Computed values

Within DFT (r2SCAN), the (111) facet of dibarium silicide (space group Fm-3m) (9.3 Å film) is found to have a theoretical direct band gap of 0.617 eV. An ultrathin sheet of indium monotelluride (space group P6_3/mmc) (2 layers) was studied in DFT (r2SCAN), where its theoretical direct band gap equals 1.471 eV. When InTe (P63/mmc) is measured, the band gap is 2.1 eV (film, 1 layer, scanning tunnelling spectroscopy).